Computed values

| Compound | Space group | System | Theory | Remark | Result | observed |
|---|---|---|---|---|---|---|
| Al6NiCoRu4 | Cmmm | +2% biaxial strain in the (001) plane, other dimensions held | PBEsol | doubtful | electronic density of states near the Fermi level (within about 0.4 eV) 0.546 states/eV per atom; spin polarization near E_F -10.96 %; highest spin moment of any atom 0.360 μB | - |
| Hf2CN | P2/m | - | LDA | - | electronic density of states near the Fermi level (within about 0.4 eV) 0.229 states/eV per atom | - |
| Ga4SeS3 | P3m1 | - | PBE+D3(BJ) | - | average volume per atom 22.2 Å^3/atom | - |
| InN | F-43m | -1% uniaxial strain along [111] | GFN1-xTB (tight binding) | without LO-TO splitting | maximum zone-center phonon frequency (no LO-TO splitting) 428 cm^-1 | InN (F-43m): highest zone-centre phonon = 457 cm⁻¹ (film, Raman scattering) |
| AlGaPSb | R3m | +1.5% biaxial strain in the (10-10) plane | PBE | - | calculated minimum vertical band gap 0.149 eV | - |
| HfZr2O6 | P-3m1 | at 10 GPa | AM05 | - | reciprocal of the direction-averaged inverse hole effective mass 0.703 mₑ | - |
| InCuSSe | Pmm2 | - | rSCAN | doubtful: it includes the strain energy of another functional's geometry | formation energy -0.60 eV per atom | - |
| YGaN2 | P4/mmm | - | PET-MAD-S 1.6 (machine-learned potential) | - | formation energy -0.86 eV per atom | - |
| Ti7C2N5 | C2/m | C2/m order with 43% unlike pairs | PBEsol | - | calculated bandgap energy 0.00 eV | - |
| Zn4S3Te | Cm | at 8 GPa | HSE06@PBE | - | calculated bandgap energy 2.00 eV | - |
| CoZn5O6 | P3m1 | - | PBEsol | - | average volume per atom 11.8 Å^3/atom | - |
| Ga2Al2N3As | Cm | +0.75% uniaxial strain along [001] | PBE | - | a-axis lattice constant 12.52 Å; b 3.370 Å; length of lattice vector c 5.938 Å; crystal density 4.646 g cm⁻³; mean distance to the closest neighbouring atom 2.014 Å; minimum first-shell coordination distance d_min of As 2.298 Å | - |
| CoCrTa | Amm2 | - | PBE | - | formation energy -0.18 eV per atom | - |
| Cd3Zn2S5 | R3m | +1% uniaxial strain along [11-20] | PBE | - | calculated bandgap energy 1.16 eV | - |
| PbCu2GeS4 | I-4 | -1.2% biaxial strain in the (001) plane | LDA | - | calculated minimum vertical band gap 1.057 eV | unstrained PbCu2GeS4 (P31): smallest direct gap = 1.78 eV (powder, diffuse reflectance) |
| hcp Cu | P6_3/mmc | at 6 GPa | GFN1-xTB (tight binding) | - | average volume per atom 13.1 Å^3/atom | Cu (Fm-3m) at ambient pressure: volume = 11.60 Å³/atom (diffraction) |
| Ti8Si7Ge | P2/m | +2.4% uniaxial strain along [100], other dimensions held | PBE | - | electronic density of states near the Fermi level (within about 0.4 eV) 0.644 states/eV per atom; uniaxial normal stress (compression negative) 3.366 GPa | - |
| CrRuCN | P6_3mc | at 2.5 GPa | PBEsol | - | calculated bandgap energy 0.00 eV | - |
| InSb3Se3Te3 | R3m | - | PET-OMat-S+D3(BJ) (machine-learned potential) | - | bulk modulus B_0 40 GPa | - |
| ScTeCl | - | sheet, +1% biaxial strain in its plane | PBEsol | - | lowest optical-branch frequency at the BZ center (negative for an imaginary mode) 125.7 cm^-1 | - |
| calcite-type SrCO3 | - | -1.5% uniaxial strain along [1-100] | r2SCAN | - | strain energy E_s 0.609 meV atom⁻¹; uniaxial normal stress (compression negative) -0.814 GPa | - |
| Ti4C3N | Pm-3m | on the lattice of Hf4C3N | MACE-MPA-0 (machine-learned potential) | - | bulk modulus B_0 117 GPa | - |
| FeCo2NiB4 | Pm | -1% biaxial strain in the (010) plane | PET-OMat-S (machine-learned potential) | - | strain energy E_s 1.824 meV atom⁻¹; mean in-plane stress σ_∥ (positive = tensile) -3.743 GPa | - |
| VMo3S7Se | P3m1 | -0.5% biaxial strain in the (0001) plane | rev-vdW-DF2 | - | average volume per atom 17.8 Å^3/atom | - |
| WMo2ReSe8 | Pmm2 | +2% biaxial strain in the (010) plane, other dimensions held | PBE+D3(BJ) | - | calculated bandgap energy 0.00 eV | - |
| InYSi2O7 | C2 | -2% uniaxial strain along [001] | PET-OMat-S (machine-learned potential) | - | average volume per atom 12.8 Å^3/atom | - |
| NbTiGeSi3 | C222 | - | PBEsol | - | formation energy -0.60 eV per atom | - |
| InYN2 | P4/mmm | +1% biaxial strain in the (001) plane | PET-OMat-S (machine-learned potential) | - | strain energy E_s 2.422 meV atom⁻¹; mean in-plane stress σ_∥ (positive = tensile) 2.683 GPa | - |
| InB2P3 | Fmm2 | - | r2SCAN+rVV10 | - | crystal density 3.305 g cm⁻³; mean distance to the closest neighbouring atom 1.958 Å; a-axis lattice constant 7.136 Å; b 10.62 Å; length of lattice vector c 6.084 Å; average distance from the P site to its 2 nearest neighbors 1.880 Å | - |
| V5BaRb4O15 | C2/m | - | PBE+U | - | average volume per atom 13.8 Å^3/atom | - |
| PbSi2 | P3m1 | - | PBEsol | - | electronic density of states near the Fermi level (within about 0.4 eV) 0.248 states/eV per atom | - |
| CoFeMn | I4mm | - | PBE | - | magnetic moment 2.06 μ_B/atom | - |